compound; symmetry; case; method; remark; result; measured
rhombohedral ZnHfO3; R3c, No. 161; -; DFT-PBEsol; -; K0 189 GPa; -
HfMo2N3; C2/m; +1.6% uniaxial strain along [010]; r²SCAN+rVV10; -; DOS within ~0.4 eV of EF 0.342 states/eV per atom; -
cubic lanthanum titanium trioxide; -; -; DFT-PBE; -; "mass density 6.300 g/cc; mean nearest-neighbor separation 2.141 Å; a-axis lattice constant 3.955 Å; avg. NN distance at the La site (12 neighbors) 2.797 Å"; a = 3.92 Å (diffraction)
cadmium chloride; -; two-dimensional crystal; DFT (LDA); -; E_form -1.31 eV atom⁻¹; -
triclinic CaZrC4; P-1, No. 2; +2.4% equibiaxial strain in (001); DFT-PBE; -; "electronic DOS g(EF) 0.272 states/eV per atom; E_strained − E_unstrained 5.943 meV/atom; average in-plane stress (σxx + σyy)/2 (tensile > 0) 2.914 GPa"; -
GeSiN2O; P21; +1.5% biaxial strain in the (100) plane, other dimensions held; GW (G₀W₀@PBEsol); -; theoretical bandgap 5.43 eV; -
PtNiRuSi6; Imm2; -; DFT-PBEsol; -; theoretical bandgap 0.00 eV; -
monoclinic Ge3Sn; C2/m, No. 12; sheared by +1.5% between the [001] and [010] axes; DFT (LDA); -; DOS within ~0.2 eV of EF 0.084 states/eV per atom; -
monoclinic In3Ga2As2Sb3; Cm, No. 8; [100] axis strained uniaxially by -0.75%; DFT-PBEsol; -; "a-axis lattice constant 14.42 Å; lattice parameter b 4.370 Å; unit-cell parameter c 10.70 Å; mass density 5.659 g/cc; mean nearest-neighbor separation 2.587 Å; minimum first-shell distance around As 2.472 Å"; -
hexagonal MoReS2Se2; P-6m2, No. 187; -0.5% equibiaxial strain in (0001); PBE+D3(BJ); -; cell volume per atom 17.9 Å³/atom; -
wurtzite lithium bromide; -; -; PET-OMAD-S (machine-learned potential); -; "elastic stiffness coefficient c44 5.57 GPa; Poisson's ratio (Voigt–Reuss–Hill average) 0.378; isotropic aggregate VP 3.056 km s⁻¹; transverse wave speed cT in a polycrystalline solid 1.352 km s⁻¹; elastic-constant Debye temperature TD 156.4 K"; "LiBr (Fm-3m): Poisson's ratio = 0.256 (298 K, isotropic value quoted from compiled elastic data), longitudinal speed of sound = 3.62 km/s (298 K); LiBr (NaCl structure, Fm-3m): transverse speed of sound = 2.072 km/s (polycrystal, derived from elastic constants and density, VRH average); LiBr (rock salt, Fm-3m): Debye temperature = 247.8 K (300 K, from elastic constants, Hill average of room-temperature elastic constants)"
LiGaO2; R3m; -; DFT-PBEsol; -; theoretical bandgap 0.88 eV; LiGaO2 (Pna21): band gap = 5.2 eV
PbGe2SnTe5; P3m1; -; MS2; doubtful: it includes the strain energy of another functional's geometry; E_form -0.13 eV atom⁻¹; -
trigonal CaMg2Sb2; P-3m1, No. 164; -; DFT-PBE; -; "lowest zone-center optical phonon frequency (negative if imaginary) 74.81 cm⁻¹; orientationally averaged electronic relative permittivity εr,∞ 10.67; static refractive index n(0) averaged over directions 3.267"; -
AuSbS2; R-3m; -; DFT-PBE; -; "a-axis lattice constant 3.978 Å; unit-cell parameter c 18.34 Å; mass density 7.589 g/cc; mean nearest-neighbor separation 2.741 Å"; -
Ca2TiSiO6; P4/mmm; -; DFT-PBE; -; cell volume per atom 10.5 Å³/atom; Ca2TiSiO6 (Fm-3m): volume = 10.17 Å³/atom (diffraction)
dolomite-type SrB2SnO6; -; -; DFT-r2SCAN; -; E_form -2.65 eV atom⁻¹; -
hexagonal ScPbPBr2; P-6m2, No. 187; in the ScPbPI2 lattice; DFT (LDA); -; CBM effective mass 0.35 m_e; -
orthorhombic In2Sc4BN7; Imm2, No. 44; -; SCAN; doubtful; orientationally averaged effective hole mass (harmonic average) 1.161 m_e; -
K2MnF6; Fm-3m; on the lattice of Rb2MnF6; DFT-PBEsol; doubtful; orientationally averaged effective hole mass (harmonic average) 8.424 m_e; -
HfSiO4; P-6m2; -3% biaxial strain in the (0001) plane; DFT-PBEsol; -; ε⊥ (normal to the (0001) plane) 3.617 %; -
Lu2Mn2O7; Fd-3m; -; DFT-PBEsol; -; cell volume per atom 10.6 Å³/atom; -
smithsonite (zinc carbonate); R-3c, No. 167; -; HSE06@PBE; -; theoretical minimum direct band gap 6.573 eV; -
tetragonal Ca2ZrTiO6; P4mm, No. 99; -; DFT-HSE06; -; theoretical bandgap 3.80 eV; -
Sr3FeIrO6; R-3c; -; DFT-PBE; doubtful: the gap is so narrow that the bands may be inverted; orientationally averaged effective hole mass (harmonic average) 0.481 m_e; -
cubic Ag3Fe; Fm-3m, No. 225; -; DFT-PBE; -; E_form 0.33 eV atom⁻¹; -
trigonal CoPtCu; P3m1, No. 156; -; DFT-PBEsol; -; "DOS within ~0.2 eV of EF 0.927 states/eV per atom; mean Fermi speed 3.687 10⁵ m/s; spin polarization P close to the Fermi level -62.69 %; max. atomic spin moment ms 1.730 Bohr magnetons"; -
orthorhombic V3Ni2Si3; Cmcm, No. 63; -; DFT-PBE; -; "a-axis lattice constant 3.533 Å; lattice parameter b 9.586 Å; unit-cell parameter c 11.96 Å"; -
Nb2VN3; Immm; at 3 GPa; DFT-PBEsol; -; cell volume per atom 9.8 Å³/atom; -
HCdOCl; P63mc; +2.4% uniaxial strain along [11-20]; PBE0@PBE; -; theoretical bandgap 4.56 eV; -
monoclinic Pt3NiGeSi3; Pm, No. 6; 16 GPa; DFT-PBE; -; "a-axis lattice constant 5.447 Å; lattice parameter b 3.477 Å; unit-cell parameter c 5.846 Å; mass density 12.01 g/cc; mean nearest-neighbor separation 2.354 Å; minimum first-shell distance around Ge 2.383 Å"; -
wurtzite magnesium telluride; -; -; HSE06@PBE; -; theoretical bandgap 3.13 eV; band gap = 3.49 eV (β, wurtzite, direct)